DFT results

We ran HSE06+D3(BJ) on HfSi2S6 [P-31m, trigonal] and found that its calculated bandgap is 1.88 eV.
We ran DFT (PBEsol) on ScIrCoGa [F-43m] (remark: without LO-TO splitting) and found that its highest Γ-point phonon frequency is 288 cm-1.
We ran HISS on ZnAl2O4 [Cmcm] and found that its calculated smallest direct gap is 7.158 eV and its hole effective mass (harmonic mean over directions) is 1.282 m_e.
When GaPdAl [P-6m2, hexagonal] is calculated with RPA@r²SCAN (remark: doubtful: it includes the strain energy of another functional's geometry), the heat of formation is -0.36 eV atom⁻¹.
We ran DFT (PBEsol) on AlB2 [P6/mmm] and found that its V/N is 8.5 Å3/atom.
When Tl3TeBr [C2/m] (-1.5% biaxial strain in the (100) plane) is calculated with HSE06 hybrid DFT, the calculated smallest direct gap is 1.391 eV, the E_strain is 1.132 meV atom⁻¹ and the average in-plane normal stress (+ tensile, − compressive) is -0.328 GPa.
When IrGe2 [Pnnm] is calculated with GAM, the density of states within about 0.4 eV of the Fermi energy is 0.412 states/eV per atom.
We ran r²SCAN+D3(BJ) on TiZnO3 [Cmc21, orthorhombic] and found that its V/N is 10.4 Å3/atom.
We ran DFT (PBEsol) on PtPdSr2Ge6 [Amm2, orthorhombic] and found that its Pt–neighbour distance averaged over the 5 closest atoms is 2.489 Å.
We ran r2SCAN meta-GGA on YPd2Ge2 [I4/mmm] and found that its heat of formation is -0.85 eV atom⁻¹.
When Cd3ZnSe3Te [Cm] (-1.5% uniaxial strain along [100]) is calculated with r2SCAN meta-GGA, the V/N is 28.6 Å3/atom.
We ran r2SCAN meta-GGA on InKCs2Br4 [P2/m, monoclinic] (at a pressure of 1.5 GPa) and found that its calculated smallest direct gap is 3.342 eV.
When SnPb4S4Se [R-3m, rhombohedral] (ε_biax = +2% in the (0001) plane) is calculated with r2SCAN meta-GGA, the E_strain is 5.305 meV atom⁻¹ and the average in-plane normal stress (+ tensile, − compressive) is 1.563 GPa.
We ran DD-RSH-CAM on M'-TaLuO4 [P2/c, monoclinic] and found that its calculated smallest direct gap is 7.299 eV.
When CaKCsBrI3 [Imm2, orthorhombic] is calculated with HSE06 hybrid DFT, the heat of formation is -1.86 eV atom⁻¹.
When Ga3AlP4 [P3m1, trigonal] (+5.4% shear, axes [0001] and [1-100]) is calculated with DFT (PBEsol), the E_strain is 7.358 meV atom⁻¹ and the stress in shear is 2.151 GPa.
We ran HISS on Ga2ZnS2Te2 [C2, monoclinic] and found that its calculated smallest direct gap is 2.150 eV, its shear modulus (VRH average) is 26.80 GPa, its Young's modulus (Voigt–Reuss–Hill average) is 66.96 GPa, its ν_VRH is 0.249, its polycrystalline P-wave velocity is 4.072 km s⁻¹ and its isotropic aggregate V_S is 2.353 km s⁻¹.
We ran evGW0@r²SCAN on AlNaSbH [P63mc, hexagonal] and found that its calculated bandgap is 2.76 eV.
We ran DFT (PBEsol) on AlPd2Mg2 [Immm, orthorhombic] and found that its density of states within about 0.2 eV of the Fermi energy is 0.373 states/eV per atom.
When NiLiMg2 [P4/mmm, tetragonal] is calculated with DFT-LDA (remark: doubtful), the avg. Fermi velocity v_F is 5.122 10⁵ m/s.
When Sc2LuLi3Te6 [P-31m, trigonal] is calculated with MACE-MPA-0 (machine-learned potential), the shear modulus (VRH average) is 22.36 GPa, the Young's modulus (Voigt–Reuss–Hill average) is 55.29 GPa, the frequency of the highest optical mode at Γ in the computed cell is 272.5 cm-1, the excess enthalpy over a mechanical mixture of P-3m1 LiLuTe2 and P-3m1 LiScTe2 is 1.545 meV atom⁻¹, the ν_VRH is 0.236 and the polycrystalline P-wave velocity is 3.436 km s⁻¹.
We ran PET-OMat-S (machine-learned potential) on Bi2In2NiAg [F222, orthorhombic] and found that its heat of formation is 0.06 eV atom⁻¹.
When AlLaO3 [Imma, orthorhombic] is calculated with r2SCAN meta-GGA, the V/N is 10.9 Å3/atom. As measured, AlLaO3 (Pm-3m) has a volume of 11.08 Å³/atom (diffraction).
When AlInIr2 [P4/mmm, tetragonal] is calculated with RPA@r²SCAN, the heat of formation is -0.56 eV atom⁻¹.
When PtS [P42/mmc, tetragonal] is calculated with optB86b-vdW, the lowest q = 0 optical phonon frequency ν_opt (minus sign if imaginary) is 103.6 cm-1.
We ran DFT (PBEsol) on TaAgCs2Se4 [Fddd, orthorhombic] (-1% [010] uniaxial strain) and found that its largest Ag–ligand distance in the first coordination shell is 2.613 Å and its mean transverse normal strain is 0.268 %.
We ran HSE06 hybrid DFT on α-NaN3 and found that its calculated smallest direct gap is 5.848 eV and its total energy with respect to the R-3m structure is 0.02 meV atom⁻¹.
We ran DFT (PBEsol) on RbCO3 [R-3c, rhombohedral] and found that its V/N is 20.0 Å3/atom. In the lab, RbCO3 (P21/c) shows a volume of 15.37 Å³/atom (diffraction).
When AlCo3 [Fm-3m, cubic] is calculated with r²SCAN+SOC, the density of states within about 0.2 eV of the Fermi energy is 0.768 states/eV per atom, the largest single-site spin moment (m_max) is 2.022 Bohr magnetons and the maximum absolute local orbital moment is 0.094 Bohr magnetons.
We ran vdW-DF-C09 on Zn2SrP2 [P-3m1, trigonal] (at a pressure of 12 GPa) (remark: doubtful) and found that its m_e* is 0.34 m_e.
When Lu2Sr3O5Te [P4/mmm, tetragonal] is calculated with DFT-LDA, the V/N is 17.9 Å3/atom.
We ran DFT (PBEsol) on AlAu5In [P4/mmm, tetragonal] and found that its calculated bandgap is 0.00 eV.